First-principles data

As2 Ga1 In4 P3 (R3m); PBE+D3; bulk modulus: 59 GPa
alpha-WP2, uniaxially strained by -1.5% along [100]; DFT-PBEsol; volume: 14.3 Å³ per atom; vs measured: unstrained WP2 (C2/m): volume = 14.60 Å³/atom (diffraction)
Bi1 O8 Sc2 Ta1 (I-4); r²SCAN+rVV10; formation energy: -2.83 eV per atom
O6 Sr2 Ti1 Zr1 (P4/mmm), keeping the Ba2ZrTiO6 lattice; DFT-PBE; mean distance to the nearest neighbour: 2.192 Å; mean distance from the Sr site to its 12 nearest neighbours: 2.929 Å
In1 N6 Sc5 (Cmmm); MACE-MPA-0 (machine-learned potential) (remark: without LO-TO splitting); highest zone-center phonon: 569 cm⁻¹
Ga1 In1 O6 Sc2 (R3); DFT-PBE; theoretical band gap: 3.13 eV
Mo1 S1 Se1 (P63mc); PET-OMat-S+D3(BJ) (machine-learned potential); volume: 18.5 Å³ per atom
BaSrTi2O6 (Amm2); DFT-r2SCAN; volume: 12.5 Å³ per atom
Co1 Ni2 Pd3 (Amm2); DFT-PBEsol; lattice constant a: 4.298 Å; lattice constant b: 2.644 Å; lattice constant c: 13.46 Å; density: 10.76 g/cm³; mean distance to the nearest neighbour: 2.541 Å
Mg4Bi2O9 (P-3c1); PET-MAD-S 1.6 (machine-learned potential); elastic constant C44: 74.11 GPa; Poisson's ratio (Hill average): 0.267; longitudinal speed of sound in a polycrystal: 6.210 km/s; transverse speed of sound in a polycrystal: 3.502 km/s; elastic Debye temperature: 514.2 K
Co3 Ir1 Si4 (R3), uniaxially strained by +2% along [0001]; SevenNet-0 (machine-learned potential) (remark: without LO-TO splitting); highest zone-center phonon: 384 cm⁻¹
Cd1 Mg2 O5 Zn2 (R3m); DFT (LDA); volume: 12.4 Å³ per atom
Pd3 Rb2 Se4 (Fddd); PET-OMat-S+D3(BJ) (machine-learned potential); volume: 26.2 Å³ per atom
Ag1 Ba1 Ge1 Li1 Se4 (I-4), uniaxially strained by +3% along [001]; HSE06@PBE; theoretical smallest direct gap: 1.569 eV
Ag3 Pd1 (I4/mmm); DFT (LDA); density of states within about 0.2 eV of the Fermi level: 0.288 states/eV per atom; mean Fermi velocity: 9.924 10⁵ m/s
As2 Sn2 Sr1 (R-3m), biaxially strained by +1.6% in the (0001) plane; revPBE+D3(BJ) (remark: without LO-TO splitting); highest zone-center phonon: 189 cm⁻¹